DFT results

polonium(IV) oxide [Pbca]; r2SCAN meta-GGA; volume per atom 15 Å³/atom; vs measured: PoO2 (Fm-3m): volume = 14.93 Å³/atom (diffraction)
CdTe3 [Im-3m], (211) surface; r2SCAN+rVV10; surface energy 0.3 J m-2
2H beta-gallium monoselenide, carriers: holes; full matrix elements in PBEsol, on HSE06's bands; hole mobility calculated with full matrix elements 100 cm² V⁻¹ s⁻¹
InSbTe3 [R3m]; r2SCAN+rVV10; heat of formation -0.3 eV per atom
AgCd10La [I4_1/amd]; r2SCAN meta-GGA; net magnetization 0.0 μB per atom
CoGeNiSbZr2 [R3m]; r2SCAN meta-GGA; calculated bandgap energy 1.1 eV
CuLuNi2Zn2 [Cmmm]; r2SCAN meta-GGA; line resistivity at 8 nm linewidth and 300 K (square cross-section, r2SCAN) 13.7 μΩ cm
CaPd4As2 [P42/mnm], (211) surface; r2SCAN meta-GGA; surface energy 1.0 J m-2
CCdPa2 [P6_3/mmc]; DFT (PBEsol); net magnetization 0.0 μB per atom
O7P2SnZn [P-1]; r2SCAN meta-GGA; κL along the highest-κ direction at room temperature (r2SCAN, BTE) 2.11 W/(m K)
O3TiV2 [P-3m1]; r2SCAN meta-GGA; elastic shear modulus 97 GPa; modulus of elasticity 251 GPa
zirconium [R-3m], (10-17) surface; r2SCAN+D4; vacuum work function 3.9 eV; vs measured: Zr (α, P63/mmc): work function = 4.05 eV
Ca2La3GeAs2N [Cmcm], (100) surface; r2SCAN meta-GGA; vacuum work function 3.8 eV
Ag2CdS3SiTe [Cm]; a thermal average over PBEsol's bands (fitted to HSE06's, with spin-orbit coupling); conductivity effective mass of holes from the HSE06 band structure 0.860 m0
Au3BiLa3Sb3 [C2]; Boltzmann equation in r2SCAN; off-diagonal share of the lattice thermal conductivity at room temperature from r2SCAN Boltzmann transport 9.07 %; lattice thermal conductivity anisotropy ratio κ_max/κ_min at room temperature (BTE, r2SCAN) 1.03; lattice contribution to the thermal conductivity along the least conducting axis at room temperature, calculated by solving the BTE with the r²SCAN functional 1.47 W/(m K); average phonon linewidth-to-frequency ratio at room temperature from the Boltzmann transport equation with r2SCAN 1.60 %; Tr(κL)/3 at room temperature from DFT (r2SCAN) and the Boltzmann transport equation 1.49 W/(m K)
CdOPd2Ti3 [Fd-3m]; r2SCAN meta-GGA; rms Fermi velocity 2.05 10⁵ m/s; ωp,a 2.02 eV; intraband plasma frequency for b-axis polarisation 2.02 eV; ωp,c 2.02 eV
Ag2Pd3Sr [P6/mmm]; r2SCAN meta-GGA; net magnetization 0.0 μB per atom
AcCdIn [P63mc]; r2SCAN+rVV10; calculated bandgap energy 0.0 eV
K3SbTe3 [P2_13], temperature: 600, bands: hse06, doping: 21; Boltzmann transport with scattering in proportion to the density of states (r2SCAN's bands fitted to HSE06's, with spin-orbit coupling); S (n-type, 10²¹ cm⁻³, 600 K, 1/τ ∝ DOS) -238 uV/K; S (p-type, 10²¹ cm⁻³, 600 K, 1/τ ∝ DOS) 119 uV/K
ClF2In2 [I4/mmm]; r2SCAN+rVV10; heat of formation -1.8 eV per atom
La5Rh3 [I-4]; r2SCAN, from the Fermi surface; mean free-carrier plasma frequency ωpl 1.05 eV
Ni3Si2 [Pmmn], (011) surface, no spin; r2SCAN meta-GGA; vacuum work function 4.8 eV
dimolybdenum phosphide [P-62m]; r2SCAN meta-GGA; heat of formation -0.3 eV per atom
W2TeSe3 [P-6m2]; HSE06+D3; net magnetization 0.0 μB per atom
Ba3Bi4 [Fdd2], temperature: 300, bands: hse06, carriers: holes, doping: 19; strained cells' levels (r2SCAN, without spin-orbit coupling); deformation potential E_def of the valence band 1.6 eV
Ca4TlPb3 [I4/mmm]; r2SCAN meta-GGA; width of the energy window where the principal components of Re ε differ in sign 0.00 eV; C* 23; color coordinate L* 83; a* value 2; b* 23; lowest plasma energy ħω_p over all polarisations 3.76 eV
Ag3P6Sn5 [I-43m], temperature: 900, bands: hse06, carriers: electrons, doping: 19; phonons at Γ and the response to a field (r2SCAN); static dielectric constant εs (AMSET input) 19.4; effective polar phonon energy 15 meV
As2CdGe3P4Zn2 [Fdd2]; r2SCAN meta-GGA; elastic shear modulus 45 GPa; modulus of elasticity 113 GPa
lanthanum monotelluride [P-6m2], wavelength: 633, thickness: 10; PBEsol, for the best-conducting or the mean polarisation; energy of the lowest-lying plasmon mode for the most conducting or the mean polarization 0.63 eV; photon energy at which the interband ε2 reaches 1 for the best-conducting or the mean polarization 0.62 eV
K2NaP [R3m], temperature: 300; Boltzmann equation in the hybrid HSE06; mean relative phonon linewidth at room temperature (BTE, HSE06) 8.27 %
ordered CaTe0.5Se0.5 [R-3m], temperature: 300, grain: 20; r2SCAN+rVV10; κL along the highest-κ direction at room temperature (r2SCAN, BTE) 7.18 W/(m K); isotope-pure κph at room temperature, averaged over directions (BTE, r2SCAN) 7.18 W/(m K); Γ_4ph/Γ_total of heat-carrying phonons at room temperature (r2SCAN, BTE) 9.0 %; Λ50 at room temperature (phonon BTE, r2SCAN) 34.6 nm; κL along a at room temperature (BTE, r2SCAN) 6.63 W/(m K); b-axis lattice thermal conductivity at room temperature from the Boltzmann transport equation with r2SCAN 6.63 W/(m K)
LaBiTc2O10 [P1]; r2SCAN with independent particles and HSE06's gap, where absorption reaches 1 per μm; photon energy at α = 1 × 10⁴ cm⁻¹ 3.24 eV